DFT results

C1 La1 Mo2 Si2 (P4/mmm)
functional: DFT (PBEsol)
DOS near E_F (about ±0.2 eV): 0.498 states/eV per atom
Hill-averaged shear modulus G_H: 109.5 GPa
Young's modulus (Voigt–Reuss–Hill average): 273.1 GPa
elastic stiffness c11: 405.3 GPa
elastic stiffness c12: 89.07 GPa
elastic stiffness c13: 86.25 GPa

TeAsBr (P3m1)
functional: rVV10
bulk modulus: 32 GPa

Fr2AgYBr2Cl4 (I4/mmm)
functional: PET-MAD-S 1.6 (machine-learned potential)
lowest ω_opt(Γ) (< 0 if imaginary): 28.98 1/cm

Cu1 I1 O6 Sr1 (P312), +1.5% uniaxial strain parallel to [1-100]
functional: hybrid DFT (HSE06)
lowest ω_opt(Γ) (< 0 if imaginary): 119.2 1/cm

K4 S1 Se1 (R-3m)
functional: DFT (r2SCAN)
computed band gap: 2.58 eV

CaZrIr2Al (I-4m2)
functional: PET-OMat-S (machine-learned potential)
bulk modulus: 118 GPa

Ga4 O7 Sr1 (C2/c)
functional: DFT (r2SCAN)
lowest ω_opt(Γ) (< 0 if imaginary): 74.48 1/cm

BiSBr (P21/m), -1.6% biaxial strain in the (100) plane
functional: DD-r²SCANH
computed band gap: 2.56 eV
expt.: unstrained BiSBr (Pnma): optical gap 1.96 eV (optical absorption)

Mg3Pb3Se5Te (P3m1)
functional: DFT (PBEsol)
remark: doubtful
mean clamped-ion dielectric constant: 7.406
long-wavelength refractive index n_∞ averaged over polarisation directions: 2.721

Al1 B3 P4 (R3m)
functional: DFT (r2SCAN)
mean atomic volume: 13.7 Å³ per atom

Br3 I3 K2 Li1 Sc1 (Cm)
functional: DFT (PBEsol)
remark: doubtful
conduction-band effective mass: 1.88 m_0

NbAg4 (I4/m)
functional: DFT (r2SCAN)
mean atomic volume: 17.3 Å³ per atom

Ag1 Sn1 Ti1 (F-43m)
functional: rev-vdW-DF2
remark: not the ground state
DOS near E_F (about ±0.2 eV): 1.414 states/eV per atom
avg. Fermi velocity v_F: 1.659 10⁵ m/s
spin polarisation near the Fermi level: 60.69 %
maximum spin magnetic moment on a single atom: 0.504 Bohr magnetons

L12 CrNi₃ (Pm-3m), +2% uniaxial strain parallel to [001]
functional: AM05
mean atomic volume: 10.7 Å³ per atom

Ba3Se2Te (P-3m1)
functional: DFT (PBEsol)
static ε_r: 13.6

double perovskite K₂LiAlH₆
functional: DFT (PBEsol)
static ε_r: 8.9

niobium pentoxide (C2/m), +3% uniaxial strain parallel to [001]
functional: PET-MAD-S 1.6 (machine-learned potential)
mean atomic volume: 17.7 Å³ per atom
expt.: unstrained Nb2O5 (C2/m): volume 14.64 Å³/atom (diffraction)

Ge1 Ni2 Ru2 Si1 (P4mm), keeping the Pt₂Ni₂GeSi lattice
functional: hybrid DFT (HSE06)
magnetic moment per atom: 0.61 μ_B/atom

Al1 Au3 Rh2 S6 (C2/m)
functional: DSH
computed band gap: 2.13 eV

Cd1 Ir7 (Fm-3m)
functional: SOGGA
formation energy: 0.15 eV atom⁻¹

Mo3Ru (P2/m)
functional: DFT (r2SCAN)
DOS near E_F (about ±0.2 eV): 0.921 states/eV per atom
avg. Fermi velocity v_F: 4.513 10⁵ m/s

Mg2STe (I-42d)
functional: evGW0@r²SCAN
computed band gap: 4.17 eV

NbMoS3Se (P3m1)
functional: rVV10
elastic stiffness c33: 59.75 GPa
elastic stiffness c44: 8.71 GPa
Voigt-Reuss-Hill Poisson ratio ν_VRH: 0.284

indium oxide (C2/m)
functional: GLLB-SC
computed minimum direct band gap: 2.836 eV
expt.: In2O3 (cubic, Ia-3): band gap 2.8 eV